DFT results

1. magnesium niobate in P4₂/mnm: HSE06 theoretical energy band gap 3.63 eV; vs lab value: MgNb2O6 (Pbcn): optical gap = 4.2 eV (single crystal, 15 K, optical absorption edge)
2. Hf2PdSb3 in P-4m2: r²SCAN shear modulus μ 39 GPa, tensile modulus 104 GPa
3. inverse perovskite Sr₃SbN: r²SCAN formation energy per atom -1.13 eV atom⁻¹
4. CaEr₂Te₄ in P2/m: r2SCAN+rVV10 (remark: 4f levels left out) theoretical energy band gap 0.86 eV
5. iridium trioxide in R3̄c: PBEsol net magnetic moment μ 0.00 μB per atom
6. brucite magnesium hydroxide: HSE06 theoretical energy band gap 6.45 eV
7. chromium dioxide in Pnma: r2SCANh net magnetic moment μ 0.67 μB per atom; vs lab value: CrO2 (P42/mnm): saturation moment per atom = 0.653 μB (powder)
8. TaFeGe in P6̄2m: r²SCAN lowest energy change on exchanging the positions of two dissimilar atoms 1.39 eV
9. Y12Ag5In in Immm, (013) surface: r²SCAN specific surface energy 1.13 J/m2
10. HfAu₃ in Pmmn: r²SCAN V/N 18.0 Å³ per atom
11. TmMn2O6 in P-31m: r2SCAN+U formation energy per atom -2.34 eV atom⁻¹
12. Zr₄CN₃ in C2/m: r²SCAN bulk modulus 254 GPa
13. (110) tetragonal Nb₅Ge₃ surface: r2SCAN+rVV10 specific surface energy 2.57 J/m2
14. famatinite-type Cu₃AsSe₄: r²SCAN formation energy per atom -0.19 eV atom⁻¹; vs lab value: formation enthalpy = -150 kJ/mol, or -0.19 eV per atom (at 298 K, by electromotive force measurements)
15. (011̄2) Ag₄Mn₃O₈ surface in R32: r2SCAN+U VBM depth below vacuum 6.23 eV
16. Ag₂HgSnSeS₃ in Cm: HSE06 theoretical Eg (direct) 0.80 eV
17. GeSi2O6 in C2/c: G0W0 with the Bethe-Salpeter equation (from r2SCAN) lowest direct excitonic transition energy from G₀W₀ and the Bethe–Salpeter equation 7.47 eV, theoretical binding energy of the exciton associated with the optical gap 1.26 eV
18. beta-silver gallium oxide: HSE06 theoretical energy band gap 1.86 eV; vs lab value: band gap = 2.19 eV (powder)
19. Cs₂NbSCl₅ in I4mm: r2SCAN+rVV10 formation energy per atom -1.93 eV atom⁻¹
20. CoNi₆Al in Fm3̄m: r²SCAN maximum local moment m_max 2.18 Bohr magnetons, net magnetization 0.72 T, Fermi-level spin polarization magnitude 70 %, ferromagnetic stabilization energy relative to the lowest competing magnetic order 31 meV per magnetic atom
21. Sc₅Ru in C2/m: r2SCAN+rVV10 shear modulus μ 39 GPa, tensile modulus 99 GPa
22. EuYIn in P63/mmc: r²SCAN bulk modulus 43 GPa
23. ordered In₀.₇₅Ga₀.₂₅P in P4̄3m: r2SCAN+rVV10 bulk modulus 75 GPa
24. (201̄) ScTa₂S₆ surface in C2/m: r2SCAN+D4 E_vac − EF 5.37 eV